DFT results

Crystal & Space group & Case & Theory & Remark & Result & measured \\
\hline
Sn$_{2}$RbN$_{3}$O$_{12}$ & R-3 & - & MACE-MPA-0 (machine-learned potential) & - & ΔE$_{f}$ -0.6 eV/atom & - \\
4H-SiC & - & - & vdW-DF-C09 & - & ΔE (vs. R-3m phase) -712.0 meV atom⁻¹ & - \\
hexagonal close-packed Ni & - & (0001)-plane biaxial strain: +3% & EAM (force field) & - & volume 11 Å^3/atom & unstrained Ni (Fm-3m): volume 10.94 Å³/atom (diffraction) \\
TiHfAs$_{2}$Br$_{2}$ & - & 2D sheet, +4% equibiaxial in-plane strain & DFT (LDA) & doubtful & CBM depth below vacuum 4.4 eV & - \\